Within MACE-MPA-0 (machine-learned potential), strontium lead titanium oxide (SrPbTi<sub>2</sub>O<sub>6</sub>) (Pmm2) is found to have a lowest Γ-point phonon frequency excluding acoustic modes (imaginary reported as negative) of 70.26 cm-1.
Within PBEsol, matlockite-type SrFBr (P4/nmm) is found to have a lowest Γ-point phonon frequency excluding acoustic modes (imaginary reported as negative) of 90.93 cm-1, a mean high-frequency relative permittivity of 3.329, a mean long-wavelength refractive index of 1.825 and an optical anisotropy Δn (n<sub>e</sub> − n<sub>o</sub>) of -0.042. Experimentally, it has a refractive index of 1.711 (powder, at 589 nm, along c, grain immersion in white light).
B2NP (R3m) was studied in PBE, where its lowest Γ-point phonon frequency excluding acoustic modes (imaginary reported as negative) equals 296.8 cm-1.
Within AM05, CuAu-ordered Ga2SbAs (P-4m2) (+1.6% biaxial strain in the (110) plane) is found to have a lowest Γ-point phonon frequency excluding acoustic modes (imaginary reported as negative) of 61.25 cm-1.
Within PW91, an ultrathin sheet of YI<sub>3</sub> (yttrium iodide) (on the lattice of SbI3) is found to have a lowest Γ-point phonon frequency excluding acoustic modes (imaginary reported as negative) of 29.56 cm-1.
Within MACE-MPA-0 (machine-learned potential), HgCdSSe (P3m1) (+1% biaxial strain in the (0001) plane) is found to have a lowest Γ-point phonon frequency excluding acoustic modes (imaginary reported as negative) of 30.99 cm-1.
Within MACE-MPA-0 (machine-learned potential), intermetallic TlInBi<sub>2</sub> (P4/mmm) is found to have a lowest Γ-point phonon frequency excluding acoustic modes (imaginary reported as negative) of 34.50 cm-1.
Within Tersoff (force field), ordered Ge<sub>0.125</sub>Si<sub>0.875</sub> (Pmm2) (at 4 GPa) is found to have a lowest Γ-point phonon frequency excluding acoustic modes (imaginary reported as negative) of 135.7 cm-1.
Within PET-OMat-S (machine-learned potential), copper manganese vanadium telluride (CuMnV<sub>2</sub>Te<sub>7</sub>) (C2) (remark: doubtful: it relaxed to a cell whose proportions differ from the given one's by over 8%) is found to have a lowest Γ-point phonon frequency excluding acoustic modes (imaginary reported as negative) of 27.74 cm-1.
Within PET-OMat-S (machine-learned potential), CaMnO<sub>3</sub> (calcium manganite) (R-3) is found to have a lowest Γ-point phonon frequency excluding acoustic modes (imaginary reported as negative) of 194.6 cm-1.
ordered Ge<sub>0.75</sub>Si<sub>0.25</sub> (R3m) (-2% biaxial strain in the (10-10) plane) was studied in PET-OMAD-S (machine-learned potential), where its lowest Γ-point phonon frequency excluding acoustic modes (imaginary reported as negative) equals 60.87 cm-1.
Zr<sub>2</sub>Sr<sub>2</sub>As<sub>3</sub>Cl<sub>3</sub> (Amm2) was studied in PET-OMAD-S (machine-learned potential), where its lowest Γ-point phonon frequency excluding acoustic modes (imaginary reported as negative) equals -39.92 cm-1.